Computed values

Q: What does r2SCAN+rVV10 give for CuP4S3Br [P-1]?
A: The formation enthalpy is -0.26 eV/atom.

Task: estimate the HSE06+D3 result for CdGa4As4S [R3m].
Answer: formation enthalpy -0.48 eV/atom

Q: What does r²SCAN give for V2Mn3Ga [Cmmm]?
A: The formation enthalpy is -0.28 eV/atom.

Q: What does HSE06 give for Ba2InOsO6 [Fm-3m]?
A: The formation enthalpy is -2.02 eV/atom.

Q: What does r²SCAN give for Ti6Ga2C [P4/mmm]?
A: The formation enthalpy is -0.54 eV/atom.

Q: What does r²SCAN give for La3ZnO6 [Cmc21]?
A: The formation enthalpy is -3.02 eV/atom.

Task: estimate the r²SCAN result for Sr2NiRh [P21/m].
Answer: formation enthalpy -0.15 eV/atom

Q: What does r²SCAN give for RbCrV2O7 [P2/c]?
A: The formation enthalpy is -2.52 eV/atom.

Q: What does r2SCAN+rVV10 give for ScRhTe [F-43m]?
A: The formation enthalpy is -1.20 eV/atom.

Task: estimate the PBE0 result for Magnéli phase V5O9.
Answer: formation enthalpy -2.69 eV/atom
In experiments on it, the formation enthalpy is -3393 kJ/mol, or -2.512 eV/atom (powder, 298.15 K, combustion calorimetry).

Task: estimate the r2SCAN+rVV10 result for MgBe2Se3 [Cmc21].
Answer: formation enthalpy -1.08 eV/atom

Q: What does r²SCAN give for V2Al [Fmmm]?
A: The formation enthalpy is -0.18 eV/atom.